| Compound | Space group | Theory | ΔEf [eV/atom] | experiment |
|---|---|---|---|---|
| PdSeS | No. 19 | r2SCAN+rVV10 | -0.3 | - |
| BiHf2 | No. 12 | r2SCAN+rVV10 | -0.2 | - |
| CoTcLa6 | No. 11 | r2SCAN+rVV10 | 0.0 | - |
| ZnCd2S3 | No. 44 | r2SCAN+rVV10 | -0.8 | - |
| La3AgGeS7 | P63 | DFT-r2SCAN | -1.8 | - |
| L12 Rh3Ti | - | DFT-r2SCAN | -0.7 | - |
| PbO | No. 63 | r2SCAN+rVV10 | -1.2 | PbO (P4/nmm): formation enthalpy -219.2 kJ/mol (red form) |
| PbVTiC | No. 164 | DFT-r2SCAN | -0.5 | - |
| Pb3Na2S4 | No. 12 | r2SCAN+rVV10 | -0.8 | - |
| ZnTi2N MAX phase | - | DFT-PBEsol | -1.1 | - |
| Co3O5B ludwigite | - | r2SCAN+U | -1.7 | - |
| Ag3Mg9Y | No. 12 | DFT-r2SCAN | -0.1 | - |
| BiLaO4 | No. 15 | DFT-HSE06 | -2.0 | - |
| HgTeSe2 | No. 138 | r2SCAN+rVV10 | 0.0 | - |
| ScTaGe | P4/nmm | r2SCAN+rVV10 | -0.7 | - |
| ZnCdGe2As4 | No. 82 | vdW-DF-cx | -0.1 | - |
| MnCu4Te4 | No. 121 | r2SCAN+U | -0.2 | - |
| α-BeO | - | r2SCAN+rVV10 | -3.0 | formation enthalpy -610.9 kJ/mol (hexagonal, 293 K) |
| Nb2AsS10 | No. 18 | r2SCAN+D4 | -0.6 | - |
| D019 Al3Y | No. 194 | DFT-r2SCAN | -0.5 | formation enthalpy -186 kJ/mol (give or take 0.019, at 298 K, by high-temperature Calvet calorimetry) |
| BaZrB2O6 | No. 167 | DFT-r2SCAN | -3.2 | - |
| WHfLi2O6 | No. 146 | DFT-PBEsol | -2.6 | - |
| Re2Se3S | P-1 | r2SCAN+rVV10 | -0.5 | - |
| AgTlSe | No. 62 | r2SCAN+rVV10 | -0.3 | formation enthalpy -74.3 kJ/mol (298 K, EMF) |